First-principles data

We ran r²SCAN+rVV10 on Ru₂NiCu₂Al₅ (space group Cm, #8) and found that its DOS near E_F (about ±0.2 eV) is 0.401 states/eV per atom.
When Ga₃AlTeSe₃ (space group P3m1, #156) (pressure: 3 GPa) is calculated with rev-vdW-DF2, the m_e* is 0.37 m₀.
When MgNi₅Sn (space group P4/mmm, #123) is calculated with PET-OMat-S (machine-learned potential), the single-crystal elastic constant C44 is 66.39 GPa and the Poisson's ratio (Voigt–Reuss–Hill average) is 0.350.
When Mo₂IrCo (space group P4/mmm, #123) is calculated with DFT (PBEsol), the calculated electronic band gap is 0.00 eV.
We ran HSE06 hybrid DFT on SnGe4Se5 (space group Immm) (+2% uniaxial strain along [001], other dimensions held) and found that its calculated electronic band gap is 0.00 eV.
When LiFe₂B₂ (space group I4/mmm, #139) is calculated with HISS, the calculated electronic band gap is 0.00 eV.
We ran r2SCAN meta-GGA on AuAg (space group P2₁/m, #11) and found that its DOS near E_F (about ±0.2 eV) is 0.246 states/eV per atom and its mean Fermi speed is 12.38 10⁵ m/s.
When LiLuCl₄ (space group I4₁/a, #88) is calculated with PET-MAD-S 1.6 (machine-learned potential), the lowest optical phonon frequency at Γ (imaginary shown as negative) is 81.70 cm-1.
When AlB2-type zirconium boride is calculated with DFT-LDA, the atomic volume is 9.8 Å³/atom. In experiments on it, the volume is 10.18 Å³/atom (diffraction).
We ran r2SCAN meta-GGA on YbPt5 (space group P6/mmm) (+2.4% uniaxial strain along [0001], other dimensions held) (remark: doubtful: two programs disagree under PBEsol) and found that its DOS near E_F (about ±0.2 eV) is 0.600 states/eV per atom and its strain energy per atom is 12.17 meV atom⁻¹.
We ran HSE06 hybrid DFT on silicon(IV) selenide (space group P6₃22, #182) and found that its calculated minimum direct band gap is 1.413 eV and its direction-averaged hole mass m_h (harmonic mean) is 0.742 m₀.
We ran EAM (force field) on CoNi₄Al₅ (space group P3m1, #156) (under biaxial strain of -2.4% in the (0001) plane) (remark: doubtful: it relaxed to a cell whose proportions differ from the given one's by over 8%) and found that its strain energy per atom is 6.806 meV atom⁻¹ and its ⟨σ_∥⟩ (tension positive) is -3.402 GPa.
When Fe₃Mo (space group Pm-3n, #223) is calculated with LAK (remark: doubtful), the DOS near E_F (about ±0.2 eV) is 0.239 states/eV per atom, the spin polarization P close to the Fermi level is -68.62 % and the largest local spin magnetic moment μ_spin is 2.729 μB.
We ran rev-vdW-DF2 on Sc₆SeTe₈ (space group P3m1, #156) (under biaxial strain of -1% in the (0001) plane) and found that its strain energy per atom is 1.684 meV atom⁻¹ and its ⟨σ_∥⟩ (tension positive) is -0.895 GPa.
When Au4Co3IrTe8 (space group R-3m) is calculated with SevenNet-l3i5 (machine-learned potential), the lowest optical phonon frequency at Γ (imaginary shown as negative) is -40.06 cm-1.
We ran rev-vdW-DF2 on Ta₂WS₂Se₄ (space group P3m1, #156) and found that its E_form is -0.80 eV atom⁻¹.